Simulation summary

formula & symmetry & case & measured & functional & mean atomic volume [Å³ per atom] \\
\hline
ordered PbHf₀.₅Ti₀.₅O₃ & P4mm & (001) biaxial strain, ε = +3% & - & MACE-MPA-0 (machine-learned potential) & 14.3 \\
ordered AlP₀.₅As₀.₅ & R3m & (0001) biaxial strain, ε = +2.4% & - & GFN1-xTB (tight binding) & 22.2 \\
Na₂SrSnO₄ & P6̄m2 & +1.6% [0001] uniaxial strain & - & DFT (PBE) & 16.7 \\
HfTa₇N₈ & Cmmm & - & - & DFT (r2SCAN) & 10.8 \\
MoV₃O₈ & C2/m & - & - & DFT (PBEsol) & 10.0 \\
ordered GaP₀.₂₅As₀.₂₅Sb₀.₅ & Cm & (001) biaxial strain, ε = -0.8% & - & DFT (PBEsol) & 24.5 \\
ordered GeS₀.₃₇₅Se₀.₂₅Te₀.₃₇₅ & C2/m & at 4.5 GPa & - & DFT (r2SCAN) & 21.3 \\
Co₃NiSi₈ & C2/m & (001) biaxial strain, ε = -0.5% & - & DFT (PBE) & 12.8 \\
SnCO₄ & C2 & - & - & MACE-MPA-0+D3(BJ) (machine-learned potential) & 16.7 \\
ordered Sn₀.₅Ge₀.₅Te₂ & P3̄m1 & - & - & r²SCAN+rVV10 & 29.0 \\
C15 HfMo₂ & - & - & volume 17.90 Å³/atom (diffraction) & DFT (PBEsol) & 17.5 \\
PdAg₃ & Cmmm & - & - & PET-OMat-S (machine-learned potential) & 17.1 \\